DFT results

| formula | symmetry | theory | volume [Å³/atom] | experimental value |
|---|---|---|---|---|
| PrIr3B2 | P6/mmm | r²SCAN | 13.8 | volume = 13.60 Å³/atom (diffraction) |
| Ba2IrAl2 | R-3m | r²SCAN | 32.0 | - |
| half-Heusler MgCuBi | F-43m | r²SCAN | 21.4 | - |
| Ca2PdZn3Al4 | P-4m2 | r²SCAN | 19.1 | - |
| U2NpHfN4 | P2/m | r²SCAN | 13.9 | - |
| RhZr6Br15 | Im-3m | r2SCAN+rVV10 | 28.3 | - |
| Bi4CuTe7 | P-3m1 | r2SCAN+rVV10 | 32.1 | - |
| NbFePt6 | P4/mmm | r²SCAN | 15.2 | - |
| YScCSe | P63mc | r²SCAN | 18.3 | - |
| MgHf2TiN4 | Imma | r²SCAN | 10.8 | - |
| YBO3 | P-1 | r²SCAN | 11.1 | YBO3 (Cmcm): volume = 10.89 Å³/atom (diffraction) |
| LaAgSbH | P4/nmm | r²SCAN | 20.3 | - |
| Ce4FeBi2 | I4/mmm | r2SCAN+rVV10 | 29.1 | - |
| Zr3Rh2PdZn2Al | Amm2 | r²SCAN | 17.0 | - |
| C3H3F3N4 | P21/c | r2SCAN+rVV10 | 9.9 | volume = 10.73 Å³/atom (153 K, diffraction) |
| Na2TmYTe4 | P2/m | r2SCAN+rVV10 | 30.7 | - |
| Ca3Mg2Cu2As4 | P-3m1 | r²SCAN | 21.3 | - |
| K5PtAuO2 | P4/mmm | r2SCAN+rVV10 | 27.6 | - |
| Y3Co4Si4 | Immm | r²SCAN | 16.3 | - |
| K2SrHgCl6 | R3 | r2SCAN+rVV10 | 30.0 | - |
| La2CuAuAl6 | P4mm | r²SCAN | 20.2 | - |
| CaMn3Sn4O12 | Im-3 | r2SCAN+U | 11.9 | - |
| YMgAu2Zn2 | P-3m1 | r²SCAN | 18.9 | - |
| Cs3Bi7Se12 | Cm | r2SCAN+rVV10 | 33.0 | volume = 33.29 Å³/atom (293 K, diffraction) |